First-principles data

With HSE, we obtain for ScGaN2 (space group Cm) (remark: without LO-TO splitting) an ω_max(Γ) of 713 cm^-1.

Calculations on Na2LaBiS4 (space group P2/m) with SevenNet-l3i5 (machine-learned potential) (remark: without LO-TO splitting) yield an ω_max(Γ) of 250 cm^-1.

With LDA, we obtain for LaCoH6 (space group R-3m) (-1.5% biaxial strain in the (0001) plane) (remark: without LO-TO splitting) an ω_max(Γ) of 1962 cm^-1.

With r²SCAN, we obtain for Nb2W3Mo4 (space group P-3m1) (remark: without LO-TO splitting) an ω_max(Γ) of 254 cm^-1.

With GGA-PBEsol, we obtain for Li2InCl3 (space group Immm) (remark: without LO-TO splitting) an ω_max(Γ) of 348 cm^-1.

With MACE-MPA-0 (machine-learned potential), we obtain for BiTaS4 (space group I41/a) (remark: without LO-TO splitting) an ω_max(Γ) of 374 cm^-1.

With r²SCAN, we obtain for TiSi2C3 (space group P63mc) (remark: without LO-TO splitting) an ω_max(Γ) of 873 cm^-1.

Calculations on Ga3Al2PAs4 (space group R3m) with r²SCAN (remark: without LO-TO splitting) yield an ω_max(Γ) of 386 cm^-1.

Calculations on LaCuAl3 (space group I4mm) with optB88-vdW (remark: without LO-TO splitting) yield an ω_max(Γ) of 325 cm^-1.

Calculations on Mg2GeO4 (magnesium orthogermanate) (space group Fd-3m) (+3% uniaxial strain along [001], other dimensions held) with GGA-PBEsol (remark: without LO-TO splitting) yield an ω_max(Γ) of 717 cm^-1. As measured, unstrained Mg2GeO4 (Fd-3m) has a highest zone-centre phonon of 777 cm⁻¹ (powder, Raman).

Calculations on CsCa4P2As (space group P4/mmm) with MACE-MPA-0 (machine-learned potential) (remark: without LO-TO splitting) yield an ω_max(Γ) of 231 cm^-1.

Calculations on Ag2InSnSb2 (space group R3m) (-0.75% uniaxial strain along [0001]) with GGA-PBEsol (remark: without LO-TO splitting) yield an ω_max(Γ) of 137 cm^-1.

With r²SCAN, we obtain for CaPtLi2 (space group P4/mmm) (on the lattice of CaPtAu2) (remark: without LO-TO splitting) an ω_max(Γ) of 425 cm^-1.

Calculations on Y2BiO2 (space group I4/mmm) (-1.2% biaxial strain in the (100) plane) with r²SCAN (remark: without LO-TO splitting) yield an ω_max(Γ) of 541 cm^-1.

Calculations on Hf4S5Te3 (space group Pm) (+1.6% uniaxial strain along [100]) with rVV10 (remark: without LO-TO splitting) yield an ω_max(Γ) of 299 cm^-1.

With r²SCAN, we obtain for CsRbLi2SnSe4 (space group P2) (remark: without LO-TO splitting) an ω_max(Γ) of 361 cm^-1.

With GGA-PBEsol, we obtain for Sc2RhPd (space group P4/mmm) (remark: without LO-TO splitting) an ω_max(Γ) of 289 cm^-1.

Calculations on YZrIn (space group P63/mmc) with GGA-PBEsol (remark: without LO-TO splitting) yield an ω_max(Γ) of 180 cm^-1.

With r²SCAN, we obtain for BaSnO3 (barium stannate) (space group R-3c) (remark: doubtful: this method may have relaxed the cell to another structure than the given one; without LO-TO splitting) an ω_max(Γ) of 615 cm^-1. In experiments on BaSnO3 (cubic perovskite, Pm-3m), the highest zone-centre phonon is 723 cm⁻¹ (single crystal, LO3 mode, flux-grown, far-IR spectroscopy).

Calculations on K3O4Br (space group I4/mmm) with HSEsol (remark: without LO-TO splitting) yield an ω_max(Γ) of 1301 cm^-1.

With GGA-PBEsol, we obtain for VMoSi3Ge (space group Cm) (remark: without LO-TO splitting) an ω_max(Γ) of 401 cm^-1.

With HSE, we obtain for cubic antiperovskite Ca3AuN (+2.4% uniaxial strain along [001], other dimensions held) (remark: without LO-TO splitting) an ω_max(Γ) of 327 cm^-1.

With PET-MAD-S 1.6 (machine-learned potential), we obtain for Nb4N5 (space group I4/m) (+1.6% biaxial strain in the (001) plane, other dimensions held) (remark: without LO-TO splitting) an ω_max(Γ) of 577 cm^-1.

With r²SCAN, we obtain for AgPN2 (space group I-42d) (at 12 GPa) (remark: without LO-TO splitting) an ω_max(Γ) of 1156 cm^-1.